Within r²SCAN+rVV10, La2Ni2Ga3Al (Amm2) (+3% biaxial strain in the (010) plane) is found to have a volume of 21 Å³ per atom. 2H-WS2 (P63/mmc) was studied in rVV10, where its volume equals 19 Å³ per atom. In the lab, it shows a volume of 17.68 Å³/atom (diffraction).